Simulation summary

LDA predicts that Cd₄MnS₅ (R3m) ((0001) in-plane biaxial strain of -3%) has a largest spin moment on one atom of 3.943 μB, an energy relative to the unstrained cell of 14.16 meV/atom and a mean in-plane stress, positive in tension of -3.193 GPa.

GGA-PBEsol gives MoCo₂ (Fd-3m) a lowest optical phonon at the zone centre (negative if imaginary) of 38.71 cm⁻¹.

HSE predicts that a nanosheet of InGaS₂ (constrained to the InGaSe₂ lattice) (remark: doubtful) has an ionization potential of 6.72 eV.

PBE+SOC gives fluorite-type PtGa₂ (Fm-3m) a density of states within about 0.2 eV of the Fermi level of 0.425 states/eV per atom and a mean Fermi velocity of 9.341 10⁵ m/s.

GGA-PBEsol gives Cd₂STe (P3m1) ((0001) in-plane biaxial strain of +2%) a strain normal to the (0001) plane of -1.705 %.

GGA-PBEsol predicts that InGa₂AlSb₄ (R3m) (-1.5% uniaxial deformation along [0001]) has an energy relative to the unstrained cell of 1.877 meV/atom and a uniaxial stress, positive in tension of -1.280 GPa.

LDA predicts that InGaAlP₃ (Cm) has a hole mass (harmonic mean over directions) of 0.239 m_e.

HSE06@PBE gives WMoSe2Te2 (Cm) (+2.4% uniaxial strain along [010]) a calculated smallest direct gap of 1.449 eV.

PET-OMat-S (machine-learned potential) gives Na₂Bi₂S₃Se (Imm2) (-3.6% uniaxial deformation along [010]) an energy relative to the unstrained cell of 12.75 meV/atom and a uniaxial stress, positive in tension of -4.850 GPa.

Experiment gives Zn (P63/mmc) a bulk modulus of 69.4 GPa (hcp, polycrystal, 293 K). GGA-PBE gives hcp Zn (P63/mmc) a bulk modulus of 132 GPa.

GGA-PBE predicts that Sn2SSeTe2 (C2/m) has a lattice constant a of 14.01 Å, a lattice constant b of 7.553 Å, a lattice constant c of 8.554 Å, a density of 5.508 g/cm³, a mean distance to the nearest neighbour of 2.785 Å and a β of the conventional cell of 126.5 °.

vdW-DF-C09 predicts that Al₂TeSe (P6₃mc) has a volume of 28.0 Å³ per atom.

In experiments on Ta2O5 (phase not stated), the density is 8.2 g/cm³ (printed as specific gravity). LDA predicts that Ta₂O₅ (Cmmm) has a density of 7.769 g/cm³, a mean distance to the nearest neighbour of 1.921 Å, a lattice constant a of 3.810 Å, a lattice constant b of 12.92 Å, a lattice constant c of 3.837 Å and a shortest distance from Ta to another atom of 1.889 Å.

When CuSe (P63/mmc) is measured, the formation enthalpy is -39.5 kJ/mol (298 K). r2SCAN+D4 predicts that klockmannite CuSe (P6₃/mmc) (remark: doubtful: it includes the strain energy of another functional's geometry) has a formation energy of -0.17 eV per atom.

GGA-PBEsol predicts that CaLa₃As₃S (P-6m2) has a density of 4.594 g/cm³, a mean distance to the nearest neighbour of 2.883 Å, a lattice constant a of 5.033 Å, a lattice constant c of 11.76 Å and a mean distance from the Ca site to its 3 nearest neighbours of 2.906 Å.

r²SCAN predicts that CaHfNi₂C₂ (P-4m2) ((001) in-plane biaxial strain of -3%) has a calculated band gap of 0.00 eV.

PET-OMat-S (machine-learned potential) gives Na₄PtPdC₄ (P-3m1) (remark: without LO-TO splitting) a highest zone-center phonon frequency of 1834 cm⁻¹.

GGA-PBEsol gives Ge3Hf3N8 (P-6) (-1% biaxial strain in the (0001) plane) a calculated smallest direct gap of 1.510 eV.

WC gives HgPb2 (I4/mcm) a calculated band gap of 0.00 eV.

GGA-PBEsol gives Au₂Si (P6₃/mmc) a formation energy of 0.16 eV per atom.

r²SCAN predicts that AlPO4 (I-4) has a mean electron effective mass of 0.56 electron masses.

Experimentally, CuGaO2 (R-3m) has a volume of 11.32 Å³/atom (diffraction). AM05 gives delafossite CuGaO2 (R-3m) a volume of 11.0 Å³ per atom.

PW91 gives TaWC₂ (P4/mmm) a volume of 10.8 Å³ per atom.

GGA-PBEsol gives PdNiGe₂ (Pmc2₁) (ε = -2.25% along [010], all other strain components zero) a mean distance to the nearest neighbour of 2.380 Å, a shortest distance from Ge to its first shell of neighbours of 2.355 Å and a longest distance from Ge to its first shell of neighbours of 2.859 Å.

GFN1-xTB (tight binding) gives GeSi3C4 (P3m1) a calculated smallest direct gap of 3.427 eV.

PET-OMat-S (machine-learned potential) predicts that Sn₄SSe₂Te (Pmmm) (remark: without LO-TO splitting) has a highest zone-center phonon frequency of 155 cm⁻¹.

PET-OMAD-S (machine-learned potential) gives TiSiC₂ (P6₃mc) a formation energy of -0.07 eV per atom.

r²SCAN predicts that HfMo₂TiO₈ (P2/m) has a net magnetic moment of 0.33 μB per atom.

As measured, HgTe (zinc blende, F-43m) has a highest zone-centre phonon of 116 cm⁻¹ (film, 1.5 K, resonant Raman scattering). Stillinger-Weber (force field) predicts that HgTe (F-43m) (+1.6% uniaxial strain along [110]) (remark: without LO-TO splitting) has a highest zone-center phonon frequency of 170 cm⁻¹.

PET-MAD-S 1.6 (machine-learned potential) predicts that Ga2TeS (R-3m) has a volume of 21.5 Å³ per atom.

LDA gives PbCdS2 (P3m1) a volume of 28.6 Å³ per atom.

PBE+U predicts that kieserite-type H₂CoSeO₅ ((001) in-plane biaxial strain of -3%) has a net magnetic moment of 0.33 μB per atom.